{"compound": "GaCuS2", "space_group": "P3m1", "method": "PET-OMAD-S (machine-learned potential)", "remark": "without LO-TO splitting", "maximum zone-center phonon frequency (no LO-TO splitting) [cm^-1]": 378, "expt.": "GaCuS2 (chalcopyrite, I-42d): highest zone-centre phonon = 372 cm⁻¹ (Raman spectroscopy)"}
{"compound": "CuAu-ordered In0.5Ga0.5P", "system": "biaxial ε_∥ = -1.5%, (001) plane", "method": "DFT (PBEsol)", "K_0 [GPa]": 81}
{"compound": "HfMoTi2N4", "space_group": "I-4m2", "system": "fixed HfZrTi2N4 cell", "method": "r2SCAN meta-GGA", "average DOS within approximately ±0.2 eV of the Fermi level [states/eV per atom]": 0.616}
{"compound": "Ti3CdN", "space_group": "Pm-3m", "method": "DFT (PBE)", "remark": "doubtful: it includes the strain energy of another functional's geometry", "E_form [eV atom⁻¹]": -0.80}